First-principles data

formula; space group; case; functional; remark; result; lab value
tetragonal Ca5Se4Te; I4/m; (001) in-plane biaxial strain of -2%; PBEsol; -; "lowest zone-center optical phonon frequency (negative if imaginary) 70.99 1/cm; average electronic part of the relative permittivity 6.187; long-wavelength refractive index n∞ averaged over polarisation directions 2.487; extraordinary minus ordinary refractive index -0.020"; -
scheelite-type O4PbW; -; -; HSE06; -; computed minimum direct band gap 4.708 eV; optical gap 3.8 eV (Urbach fit of room-temperature absorption edge)
monoclinic CrLi3Mo2O6; C2/m; -; r2SCAN+SOC; "not the ground state; doubtful"; computed band-gap energy 0.00 eV; -
hexagonal Cu2LaSi3; P6/mmm; -; HSE06; -; bulk modulus B 108 GPa; -
trigonal Ba3O9SnTi2; P-3m1; -; HSE06; -; V/N 13.0 Å³/atom; -
orthorhombic AlIn4N5; Imm2; under uniaxial strain of -1.2% in the [010] direction; SevenNet-l3i5 (machine-learned potential); -; lowest zone-center optical phonon frequency (negative if imaginary) 75.35 1/cm; -
trigonal CN2O2Y2; P-3m1; [11-20]–[1-100] shear strain: +2.25%; mBJ; -; computed band-gap energy 5.50 eV; -
Sr2MgAg; P4mm; -; rVV10; -; V/N 33.3 Å³/atom; -
triclinic Ag2BaHfSSe3; P1; -; HSE06; -; computed band-gap energy 1.91 eV; -
tetragonal Br4Si; I-42m; under 1 GPa; vdW-DF2; -; lowest zone-center optical phonon frequency (negative if imaginary) 50.27 1/cm; -
cubic BiNbOs; F-43m; -; PET-OMat-S (machine-learned potential); -; "longitudinal sound velocity vl (polycrystalline) 4.298 km/s; S-wave velocity of the polycrystalline material 2.126 km/s; Debye temperature derived from elastic moduli 255.6 K"; -
Ba3SiO5; P-43m; -; MACE-MPA-0 (machine-learned potential); -; bulk modulus B 70 GPa; -
tetragonal BGa3N2P2; P-4m2; -; HISS; -; computed band-gap energy 1.52 eV; -
Si; Ia-3; -2% biaxial strain in the (001) plane; MS2; -; computed band-gap energy 0.00 eV; unstrained Si (Ia-3): band gap 0.03 eV (far-infrared transmission)
hexagonal CdHgK2Sb2; P-6m2; -; SCAN; -; V/N 34.0 Å³/atom; -
rhombohedral AuO2Rh; R-3m; -; PET-OMAD-S (machine-learned potential); -; V/N 12.4 Å³/atom; -